Formula, Space group, System, experiment, Method, Remark, Volume [Å³/atom]
Se4SnTi, #164, -, -, PBE+D3(BJ), -, 23.1
Si5Sn, #119, -, -, PBEsol, -, 22.1
SeTeW, #186, (0001) plane strained biaxially by -2.25%, -, LDA, -, 21.1
Sr2RuSnO6, I4/m, -, -, PBEsol, -, 12.6
N2WZr, #187, under an applied pressure of 4 GPa, -, SevenNet-0 (machine-learned potential), -, 10.4
NiAuMg2, P4/mmm, +1% biaxial strain in the (110) plane, -, PET-OMAD-S (machine-learned potential), doubtful: it relaxed to a cell whose proportions differ from the given one's by over 8%, 15.5
MoN2Zr, #123, -, -, r²SCAN, -, 11.1
Na3As-type lithium phosphide, -, (0001) plane strained biaxially by +3%, "unstrained Li3P (P63/mmc): volume = 14.63 Å³/atom (167 K, diffraction)", CHGNet 0.3.0 (machine-learned potential), -, 15.6
Cu2GaO4Sc, #164, -, -, PBE, -, 12.2
In3La, #221, -, -, r²SCAN, -, 27.1
Ba3SrNb2O9, P63/mmc, -1.5% biaxial strain in the (0001) plane, unstrained Ba3SrNb2O9 (P63/mmc): volume = 16.33 Å³/atom (diffraction), PBE, -, 16.7
AlInN6Sc4, #12, -, -, PET-OMAD-S (machine-learned potential), -, 10.9